DFT results

3C-SiC (F-43m), on the r2SCAN structure by HSE06 (remark: on the structure from r²SCAN) -> electronic contribution to the dielectric constant 6.39; vs expt.: electronic permittivity 6.52 (3C, 300 K)
fersmite (CaNb₂O₆), cell and ions relaxed in r2SCAN+rVV10 by r2SCAN -> electronic contribution to the dielectric constant 4.41
LiBa4Ta3O12 (P63mc) by r²SCANh -> electronic contribution to the dielectric constant 4.15
monoclinic Ca₂Mg₅Si₈O₂₂(OH)₂ (#12) by HSE06 -> electronic contribution to the dielectric constant 2.56
rock-salt CsF (#225) by LDA -> electronic contribution to the dielectric constant 2.53; vs expt.: electronic permittivity 2.16 (293 K)
GdScO3 (Pnma), on the r2SCAN+D3 structure by HSE06 (remark: on the structure from r²SCAN+D3) -> electronic contribution to the dielectric constant 4.21
antifluorite Mg₂Si by PBEsol -> electronic contribution to the dielectric constant 15.5; vs expt.: electronic permittivity 13.3 (300 K, quoted from Madelung's handbook)
chalcopyrite CdSnP₂ (#122), cell and ions relaxed in r2SCAN+rVV10 by r²SCAN with spin-orbit coupling (remark: by independent particles and with the shift to HSE06's gap) -> electronic contribution to the dielectric constant 9.92; vs expt.: electronic permittivity 10 (chalcopyrite, 300 K, unpolarized, infrared)
defect stannite HgIn₂Te₄, r2SCAN-D4 optimized structure by r2SCAN -> electronic contribution to the dielectric constant 9.73; vs expt.: electronic permittivity 8.57 (defect stannite, single crystal, in the basal plane, 300 K, infrared reflectivity)
perovskite ErFeO₃ by PBE -> electronic contribution to the dielectric constant 11.9
spinel CoCr2O4 (Fd-3m), on the r2SCAN+U structure by r²SCAN+U with independent particles and r²SCAN+U's gap -> electronic contribution to the dielectric constant 5.18
orthorhombic DyFeO₃ (#62) by PBE+U -> electronic contribution to the dielectric constant 6.29